orthorhombic Bi2Se3 by r2SCAN+rVV10 => density 7.40 g/cm³, energy above competing phases 77 meV/atom, cohesive energy 3.00 eV/atom; vs experimental value: Bi2Se3 (R-3m): density = 7.51 g/cm³ (298 K), cohesive energy = 2.62 eV per atom (heats of formation)
Cs8Cu7Br16 (space group Immm, #71) by r²SCAN => net magnetic moment 0.0 μB/atom
Tl2Ag5O6 (space group P-31m, #162) by r²SCAN (remark: the magnetic order is undecided) => net magnetic moment 0.0 μB/atom
Tl3Y2Br9 (space group P-3m1, #164) by r2SCAN+rVV10 => formation energy -1.6 eV/atom
Zr3GeB4 (space group P-6m2, #187) by GGA-PBE => volume 13 Å³/atom
ullmannite-type BiIrS by r2SCAN+rVV10 => density 12.31 g/cm³, energy above competing phases -52 meV/atom, cohesive energy 4.77 eV/atom; vs experimental value: density = 12.41 g/cm³ (pyrite type, 298 K, ordered, X-ray density)
KPb5F11 (space group Amm2) by HSE06 => calculated band gap 4.6 eV
Cs2KAgO2 (space group Pnnm, #58) by HSE06 => calculated least direct gap 3.34 eV
Tl3W2Br9 (space group P-3m1, #164) by r2SCAN+rVV10 => density 6.75 g/cm³, cohesive energy 3.27 eV/atom
Ni2MnCl6 (space group Pnnm, #58) by r2SCAN+U+rVV10 => formation energy -1.2 eV/atom
Lu2MnPt2 (space group Immm, #71) by r²SCAN => formation energy -1.1 eV/atom
LaAcCl6 (space group Pmma) by r2SCAN+rVV10 => density 4.66 g/cm³, cohesive energy 4.88 eV/atom
CsZr5As3 (space group Cmcm, #63) by r²SCAN => volume 25 Å³/atom
Cu4Mn3O8 (space group P2/m) by r²SCAN => volume 12 Å³/atom
alpha-SnO (space group P4/nmm) by r2SCAN+U => density 6.25 g/cm³; vs experimental value: density = 6.446 g/cm³ (tetragonal)
TiTaO4 (space group Cmmm, #65), double counting: following, kelvin: 600 by PBEsol+DMFT at 600 K => magnetic ions' share of the states at the poorer edge of the gap by DMFT, taken as 0 if there is no gap or a wide band sets it 0.0 %
RbNaV2O6 (space group P-4, #81) by r²SCAN => calculated least direct gap 3.72 eV
Ni2PdF6 (space group P42/mnm) by r²SCAN => largest altermagnetic splitting 0.15 eV, mean altermagnetic splitting 0.034 eV, lead of the best altermagnetic order over the best other 9.0 meV per magnetic atom
CaPdPb (space group P-62m, #189) by r²SCAN => formation energy -0.7 eV/atom
Hg4B6O11 (space group Cm, #8) by r2SCAN+rVV10 => volume 12 Å³/atom
YAuSn (space group P63mc), compare: structure by RPBE => volume in RPBE 24.59 Å³ per atom, formation energy in RPBE -0.806 eV per atom; vs experimental value: volume = 22.87 Å³/atom (diffraction)
KFeF4 (space group Pmm2, #25) by HSE06 => formation energy -2.7 eV/atom
HfPd2 (space group I4/mmm) by GGA-PBE => net magnetic moment 0.0 μB/atom
ZnAlO(PO4) (space group C2/m, #12) by r²SCAN => volume 11 Å³/atom